Simulation summary

Task: estimate the DFT (r2SCAN) result for Ag$_{3}$Pd$_{4}$ (C2/m, No. 12).
Answer: volume 15.9 Å³ per atom

Q: What does r2SCAN+rVV10 give for chalcopyrite zinc germanium arsenide (I$\bar{4}$2d, No. 122)?
A: The volume is 22.3 Å³ per atom.
In the lab, ZnGeAs2 (I-42d) shows a volume of 22.40 Å³/atom (diffraction).

Task: estimate the DFT (r2SCAN) result for Cu2SiTe3 (Cc).
Answer: volume 26.0 Å³ per atom

Q: What does r2SCANh give for GaLaTe$_{2}$ (P2$_{1}$/m, No. 11)?
A: The volume is 29.9 Å³ per atom.